When AlCu2Ti (space group P4/mmm) (ordered P4/mmm structure with 33% unlike-atom pairs) is calculated with GGA-PBEsol, the mean atomic volume is 13.4 Å³/atom. In experiments on AlCu2Ti (Fm-3m), the volume is 13.66 Å³/atom (diffraction).
We ran HSE on SrCaMo2O8 (space group I-4) and found that its photon energy at which the absorption coefficient reaches 10 μm⁻¹ is 5.435 eV, its reflectance at 589 nm is 11.88 %, its real part of the complex refractive index at 589 nm is 2.052, its imaginary refractive index (589 nm) is 0.000, its real part of the complex refractive index at 193 nm is 2.071 and its imaginary refractive index (193 nm) is 1.278.
We ran Hartree-Fock on LiSe3ThTl (space group Cmcm) and found that its photon energy at which the absorption coefficient reaches 10 μm⁻¹ is 8.550 eV, its reflectance at 589 nm is 11.21 %, its real part of the complex refractive index at 589 nm is 2.007, its imaginary refractive index (589 nm) is 0.000, its real part of the complex refractive index at 193 nm is 2.344 and its imaginary refractive index (193 nm) is 0.000.
When As2BiCd4K4Sb (space group I4mm) (under biaxial strain of -3.6% in the (110) plane) is calculated with HSEsol, the theoretical direct gap Eg,dir is 0.409 eV.
We ran r²SCAN on Y4Hf3Zr3O18 (space group Cm) (at 7.5 GPa) and found that its distance from O to its farthest first-shell neighbor is 2.364 Å and its change in cell volume is -3.893 %.
We ran PET-MAD-S 1.6 (machine-learned potential) on C3Ge2Si7 (space group Cm) and found that its lowest optical-branch frequency at the BZ center (negative for an imaginary mode) is 103.5 cm⁻¹.
We ran r²SCAN on BaSnV2O8 (space group P-3m1) and found that its mean atomic volume is 16.4 Å³/atom.
We ran r²SCAN on GeMoSi (space group P3_212) (under biaxial strain of +0.75% in the (11-20) plane) and found that its lattice parameter a is 4.717 Å, its c is 6.730 Å, its theoretical density is 7.599 g/cm^3, its mean nearest-neighbour distance is 2.615 Å, its shortest bond length from Ge to its first coordination sphere is 2.613 Å and its distance from Ge to its farthest first-shell neighbor is 2.767 Å.